HoIn (Pm-3m) | DFT (r2SCAN) | average volume per atom: 26 A^3/atom [experimental value: volume 26.88 Å³/atom (diffraction)]
CoNiPt (P3_112) | DFT (r2SCAN) | net magnetization: 1.0 μB per atom
Sc3GaO (Pm-3m) | DFT-PBEsol | shear modulus: 75 GPa | elastic modulus (E): 185 GPa
MgZnTi2O6 (R3) | DFT (r2SCAN) | E_form: -3.0 eV atom⁻¹